Calculated properties

When WCoRu2 in Cmcm is calculated with DFT-r2SCAN, the volume is 13.2 Å³/atom.

When WMoO6 in P3 is calculated with r2SCAN+U, the volume is 14.4 Å³/atom.

When Ti6RhGa in P4/mmm is calculated with DFT-r2SCAN, the volume is 16.1 Å³/atom.

When Ti3RuO8 in Pmmm is calculated with DFT-r2SCAN, the volume is 10.5 Å³/atom.

When Sr4MgZnPt6F36 in P-1 is calculated with r2SCAN0, the volume is 14.4 Å³/atom.

When RhSn11Ge4O31F in Fmm2 is calculated with DFT-r2SCAN, the volume is 11.3 Å³/atom.

When TcC in the tungsten carbide structure is calculated with DFT-r2SCAN, the volume is 9.8 Å³/atom.

We ran DFT-r2SCAN on Ba8Sr7Eu(O2)16 in P1 and found that its volume is 15.7 Å³/atom.

When CsAgI2 in P4/nmm is calculated with r2SCAN+rVV10, the volume is 41.4 Å³/atom.

We ran DFT-r2SCAN on Ti6Al2Sn2N3 in R-3m and found that its volume is 14.4 Å³/atom.

When ScSiS3 in R-3 is calculated with DFT-r2SCAN, the volume is 22.1 Å³/atom.

When SiO2 in C2/m (spin-unpolarized) is calculated with r2SCAN+rVV10, the volume is 13.8 Å³/atom. In the lab, SiO2 (P3221) shows a volume of 12.56 Å³/atom (diffraction).

We ran r2SCAN+rVV10 on TiSiS in P4/nmm and found that its volume is 14.8 Å³/atom.

We ran DFT-r2SCAN on Ti3C2O in P-3m1 and found that its volume is 10.1 Å³/atom.

When Mg2AlGe2P5 in I-4 is calculated with DFT-r2SCAN, the volume is 21.7 Å³/atom.

When Na3Ga3As4O12 in F-43c is calculated with DFT-r2SCAN, the volume is 17.0 Å³/atom.

When La29As24Te4Se3 in C2/m is calculated with r2SCAN+rVV10, the volume is 31.0 Å³/atom.

We ran r2SCAN+rVV10 on RbY2ZrO2N2 in R-3m and found that its volume is 14.8 Å³/atom.

When In15IrTaV15O64 in P1 is calculated with DFT-r2SCAN, the volume is 11.1 Å³/atom.

We ran r2SCAN+rVV10 on Tl15Sr16AuBr32Cl16 in P1 and found that its volume is 33.2 Å³/atom.

We ran DFT-r2SCAN on Al3H4F5 in C2/c and found that its volume is 9.9 Å³/atom.

We ran r2SCAN+U on mcconnellite (CuCrO2) and found that its volume is 10.9 Å³/atom. When it is measured, the volume is 10.91 Å³/atom (diffraction).

When Ac4Bi2MgO4 in I4/mmm is calculated with DFT-r2SCAN, the volume is 23.3 Å³/atom.

When Ca2BiVO6 in Cmc2_1 is calculated with DFT-HSE06, the volume is 14.9 Å³/atom.